According to DFT (PBE), NiSiAs (F-43m, No. 216) has a V/N of 15.5 A^3/atom.
According to DFT (r2SCAN), indium gallium telluride (InGaTe3) (C2/m, No. 12) has a V/N of 31.9 A^3/atom.
According to DFT (LDA), barium zirconium tin oxide (Ba3Zr2SnO9) (Cmmm, No. 65) (pressure: 10 GPa) has a V/N of 13.5 A^3/atom.
According to DFT (PBEsol), cubic LaAlO3 ((001) biaxial strain, ε = +0.75%) has a V/N of 10.9 A^3/atom. In the lab, unstrained LaAlO3 (Pm-3m) shows a volume of 11.08 Å³/atom (diffraction).